{"compound": "orthorhombic OsPSb", "space_group": "Pmn2_1", "method": "GGA-PBE", "Hill shear modulus [GPa]": 109.1, "E_Hill [GPa]": 266.4, "Poisson's ratio (Hill)": 0.221, "v_L (polycrystal) [km/s]": 5.425, "v_t (polycrystal) [km/s]": 3.246}
{"compound": "trigonal Al3P2As", "space_group": "P3m1", "system": "uniaxial [0001] strain of +1.5%, laterally clamped", "method": "MS2", "computed E_g [eV]": 1.69}
{"compound": "monoclinic HfNbW2O8", "space_group": "C2/m", "method": "GGA-PBE", "V/N [Å³/atom]": 11.9}
{"compound": "orthorhombic La3Sc", "space_group": "Imm2", "method": "SCAN", "average Fermi velocity [10⁵ m/s]": 1.959}
{"compound": "ThRh2", "space_group": "P63/mmc", "system": "at 4.5 GPa", "method": "r2SCAN+SOC", "V/N [Å³/atom]": 18.4, "measured": "ThRh2 (P63/mmc) at ambient pressure: volume = 18.09 Å³/atom (diffraction)"}
{"compound": "rutile SnO2", "space_group": "P42/mnm", "system": "+2% uniaxial strain along [001]", "method": "GW (G₀W₀@PBE)", "computed E_g [eV]": 2.24, "measured": "unstrained SnO2 (rutile, P42/mnm): band gap = 3.5 eV"}
{"compound": "SnSb", "space_group": "P6/mmm", "system": "at 3 GPa", "method": "LDA", "minimum optical phonon frequency ω_min at the Γ point (imaginary modes negative) [cm⁻¹]": 24.38}
{"compound": "tetragonal MnCoNi6", "space_group": "P4/mmm", "system": "-3% [110] uniaxial strain", "method": "LDA", "density of electronic states g(E) within roughly 0.2 eV on either side of the Fermi level [states/eV per atom]": 1.262, "spin polarization near the Fermi level [%]": -53.12, "largest atomic spin magnetic moment [μB]": 2.973}
{"compound": "B2 CoAl", "method": "revPBE", "remark": "doubtful", "average Fermi velocity [10⁵ m/s]": 2.894}
{"compound": "trigonal Sn3STe2", "space_group": "P-3m1", "system": "ordered, space group P-3m1, 17% unlike pairs", "method": "PET-OMAD-S (machine-learned potential)", "ΔH_f [eV/atom]": -0.34}
{"compound": "Sb2AlP3", "space_group": "P-6m2", "method": "MACE-MPA-0 (machine-learned potential)", "V/N [Å³/atom]": 25.6}
{"compound": "monoclinic Hg3Bi2S2Cl8", "space_group": "C2/m", "system": "under biaxial strain of -3% in the (001) plane", "method": "MACE-MPA-0+D3(BJ) (machine-learned potential)", "strain energy per atom [meV/atom]": 8.029, "mean in-plane stress σ_∥ (positive = tensile) [GPa]": -1.673}
{"compound": "trigonal ScTa3Fe8", "space_group": "P3m1", "system": "without spin polarization", "method": "GGA-PBE", "remark": "doubtful", "density of electronic states g(E) within roughly 0.4 eV on either side of the Fermi level [states/eV per atom]": 1.469, "energy relative to the ferromagnetically initialized state [meV per Fe atom]": 53.40}
{"compound": "rock salt ZrN", "space_group": "Fm-3m", "method": "PET-MAD-S 1.6 (machine-learned potential)", "compression modulus [GPa]": 209, "measured": "bulk modulus = 249 GPa (cubic rocksalt)"}
{"compound": "orthorhombic KNbWO6", "space_group": "Imma", "method": "r²SCAN", "ΔH_f [eV/atom]": -2.58}
{"compound": "monoclinic ordered Ga0.25Al0.75P0.5As0.5", "space_group": "Pm", "system": "+0.8% [001] uniaxial strain", "method": "GGA-PBEsol", "remark": "without LO-TO splitting", "highest phonon wavenumber at q = 0 (without LO–TO splitting) [cm⁻¹]": 415}
{"compound": "trigonal ordered ReS1.5Te0.5", "space_group": "P3m1", "method": "PBE+D3(BJ)", "net magnetic moment μ [μB per atom]": 0.09}
{"compound": "CuMnP2O7", "space_group": "P21", "method": "r²SCAN", "largest atomic spin magnetic moment [μB]": 4.500}
{"compound": "trigonal ordered Sr0.5Ca0.5CuSb", "space_group": "P-3m1", "system": "uniaxial [0001] strain of +2%, laterally clamped", "method": "GGA-PBE", "average distance from each atom to its closest neighbor [angstrom]": 2.863, "shortest bond length from Ca to its first coordination sphere [angstrom]": 3.296, "first-shell Ca bond distance (max.) [angstrom]": 3.338}
{"compound": "Bi2Se3", "space_group": "Pnma", "system": "-0.8% biaxial strain in the (010) plane", "method": "HSE06@PBE", "computed E_g [eV]": 1.30, "measured": "unstrained Bi2Se3 (phase not stated): band gap = 0.3 eV (approximate value)"}
{"compound": "Mn3Ni6InGa2", "space_group": "P-3m1", "system": "+2.4% biaxial strain in the (0001) plane, other dimensions held", "method": "GGA-PBE", "net magnetic moment μ [μB per atom]": 1.05}
{"compound": "NbMoN2", "space_group": "Imm2", "system": "-1.5% biaxial strain in the (001) plane", "method": "r²SCAN", "density of electronic states g(E) within roughly 0.2 eV on either side of the Fermi level [states/eV per atom]": 0.361, "mean in-plane stress σ_∥ (positive = tensile) [GPa]": -12.32}
{"compound": "tetragonal K2CdF2Cl2", "space_group": "P4/mmm", "method": "r²SCAN", "computed smallest valence-to-conduction band gap at the same k-point [eV]": 4.787}
{"compound": "monoclinic Ni2Cu3", "space_group": "C2/m", "system": "under biaxial strain of -3% in the (001) plane", "method": "r²SCAN", "first-shell Cu bond distance (max.) [angstrom]": 2.576, "strain perpendicular to the (001) plane [%]": 3.501}